According to PET-OMat-S (machine-learned potential), CuSrH3 in Pm-3m (remark: without LO-TO splitting) has a highest Γ-point phonon frequency of 976 1/cm. According to PBEsol, Na2Ag2SeTe in No. 99 (remark: without LO-TO splitting) has a highest Γ-point phonon frequency of 166 1/cm. At the PET-OMat-S (machine-learned potential) level, AlBAsSb in Pmm2 (remark: without LO-TO splitting) shows a highest Γ-point phonon frequency of 538 1/cm. According to PET-OMat-S (machine-learned potential), Hg2Zn2TeSe3 in No. 42 (remark: without LO-TO splitting) has a highest Γ-point phonon frequency of 189 1/cm. At the MACE-MPA-0 (machine-learned potential) level, Fe4CoPd2Ni in R3m (remark: without LO-TO splitting) shows a highest Γ-point phonon frequency of 227 1/cm. According to PBEsol, SiSe2 in No. 180 (remark: without LO-TO splitting) has a highest Γ-point phonon frequency of 472 1/cm. In experiments on SiSe2 (bulk chain structure of edge-sharing tetrahedra, Ibam), the highest zone-centre phonon is 515 cm⁻¹ (Raman). At the PET-OMAD-S (machine-learned potential) level, the hafnium tantalum nitride HfTaN2 in No. 187 (uniaxial [0001] strain of +1%) (remark: without LO-TO splitting) shows a highest Γ-point phonon frequency of 638 1/cm. According to PET-MAD-S 1.6+D3(BJ) (machine-learned potential), the lithium mercury phosphide LiHgP in No. 216 (remark: without LO-TO splitting) has a highest Γ-point phonon frequency of 267 1/cm. At the MACE-MPA-0 (machine-learned potential) level, Al4P2BiSb in No. 25 (uniaxial [010] strain of -1.2%) (remark: without LO-TO splitting) shows a highest Γ-point phonon frequency of 370 1/cm. At the SevenNet-0 (machine-learned potential) level, Nb2TiN3 in I4/mmm (remark: without LO-TO splitting) shows a highest Γ-point phonon frequency of 632 1/cm. According to GFN1-xTB (tight binding), rock-salt TiN in No. 225 (uniaxial [001] strain of -1%) (remark: without LO-TO splitting) has a highest Γ-point phonon frequency of 315 1/cm. At the PBEsol level, CsICl2 in No. 166 ([0001]–[1-100] shear strain: +1.5%) (remark: without LO-TO splitting) shows a highest Γ-point phonon frequency of 264 1/cm. According to PET-OMat-S (machine-learned potential), intermetallic Au5Cu3Sn8 in No. 164 (remark: without LO-TO splitting) has a highest Γ-point phonon frequency of 202 1/cm. At the PBE level, t-ZrO2 (+2% biaxial strain parallel to (001)) (remark: without LO-TO splitting) shows a highest Γ-point phonon frequency of 602 1/cm. Experimentally, unstrained ZrO2 (tetragonal, P42/nmc) has a highest zone-centre phonon of 648 cm⁻¹ (powder, Raman spectroscopy). At the GFN1-xTB (tight binding) level, anatase TiO2 in I41/amd (+1% biaxial strain in the (001) plane) (remark: without LO-TO splitting) shows a highest Γ-point phonon frequency of 515 1/cm. In experiments on unstrained TiO2 (anatase, I41/amd), the highest zone-centre phonon is 639 cm⁻¹ (powder, Raman). According to PET-OMAD-S (machine-learned potential), Si7C6Ge in No. 8 (remark: without LO-TO splitting) has a highest Γ-point phonon frequency of 942 1/cm. According to GFN1-xTB (tight binding), AlB5N3P3 in No. 5 (remark: without LO-TO splitting) has a highest Γ-point phonon frequency of 1279 1/cm. According to PBEsol, the copper niobium oxide Cu3NbO4 in No. 215 (remark: without LO-TO splitting) has a highest Γ-point phonon frequency of 692 1/cm. At the PBE level, LiAlS2 in P3m1 (remark: without LO-TO splitting) shows a highest Γ-point phonon frequency of 554 1/cm. According to PET-MAD-S 1.6 (machine-learned potential), the lead cadmium telluride PbCdTe2 in No. 31 (remark: without LO-TO splitting) has a highest Γ-point phonon frequency of 125 1/cm. According to MACE-MPA-0 (machine-learned potential), the strontium titanium tin oxide Sr2TiSnO6 in No. 123 (with the lattice vectors of Ba2TiSnO6) (remark: without LO-TO splitting) has a highest Γ-point phonon frequency of 673 1/cm. At the PBE+D3(BJ) level, the mercury oxide HgO in No. 154 (+1.5% biaxial strain parallel to (0001)) (remark: without LO-TO splitting) shows a highest Γ-point phonon frequency of 552 1/cm. At the MACE-MPA-0 (machine-learned potential) level, Mg2TiSiO6 in No. 146 (uniaxial [0001] strain of +1%) (remark: without LO-TO splitting) shows a highest Γ-point phonon frequency of 717 1/cm. At the optB88-vdW level, MoSTe in No. 160 (remark: without LO-TO splitting) shows a highest Γ-point phonon frequency of 400 1/cm. At the PBEsol+D3 level, BPS4 in No. 23 ((001) biaxial strain, ε∥ = +3.6%, ε⊥ = 0) (remark: without LO-TO splitting) shows a highest Γ-point phonon frequency of 716 1/cm. At the PBE level, the niobium oxide NbO2 in No. 136 (with the lattice vectors of VO2) (remark: without LO-TO splitting) shows a highest Γ-point phonon frequency of 882 1/cm. According to Stillinger-Weber (force field), CdHgSTe in P3m1 (+1.6% biaxial strain in the (0001) plane) (remark: without LO-TO splitting) has a highest Γ-point phonon frequency of 319 1/cm. At the EAM (force field) level, CoPtNi2 in Pmmm (remark: without LO-TO splitting) shows a highest Γ-point phonon frequency of 294 1/cm. According to PBE, La2O2Se in No. 164 (-1% biaxial strain parallel to (0001)) (remark: without LO-TO splitting) has a highest Γ-point phonon frequency of 370 1/cm. At the PBEsol level, Pb3S2Se in No. 164 (remark: without LO-TO splitting) shows a highest Γ-point phonon frequency of 229 1/cm. According to PET-MAD-S 1.6 (machine-learned potential), In2TeS in No. 69 (remark: without LO-TO splitting) has a highest Γ-point phonon frequency of 309 1/cm. At the PET-OMAD-S (machine-learned potential) level, the sodium lithium fluoride Na2LiF3 in No. 164 ((0001) biaxial strain, ε∥ = +2%, ε⊥ = 0) (remark: without LO-TO splitting) shows a highest Γ-point phonon frequency of 469 1/cm.